According to PET-OMAD-S (machine-learned potential), Ag2PSe (R-3m, no. 166) (remark: doubtful: it relaxed to a cell whose proportions differ from the given one's by over 8%) has a volume per atom of 18.3 A^3/atom.
At the DFT (LDA) level, WTaS2Se2 (P-6m2) shows a volume per atom of 19.0 A^3/atom.
Experiment gives unstrained NaO2Sc (R-3m) a volume of 11.77 Å³/atom (diffraction). At the rev-vdW-DF2 level, O3-NaO2Sc (biaxially strained by +1.5% in the (0001) plane) shows a volume per atom of 12.0 A^3/atom.
According to DFT (PBEsol), ordered AlP0.5As0.5 (R3m, no. 160) (ε_[1-100] = -1.5%, uniaxial) has a volume per atom of 21.5 A^3/atom.
As measured, TaN (P-6m2) has a volume of 10.78 Å³/atom (diffraction). At the revPBE level, θ-TaN (P-6m2) shows a volume per atom of 11.0 A^3/atom.
According to PET-MAD-S 1.6 (machine-learned potential), CdPbSc4 (P-6m2, no. 187) (ε_[1-100] = +2%, uniaxial) has a volume per atom of 23.3 A^3/atom.
Experimentally, KMnF3 (Pm-3m) has a volume of 14.70 Å³/atom (298 K, diffraction). According to PBE+U, KMnF3 (Imma) has a volume per atom of 15.3 A^3/atom.
At the DFT (PBE) level, HfPtSi2 (Pmc21, no. 26) (biaxially strained by -3.6% in the (010) plane) shows a volume per atom of 15.9 A^3/atom.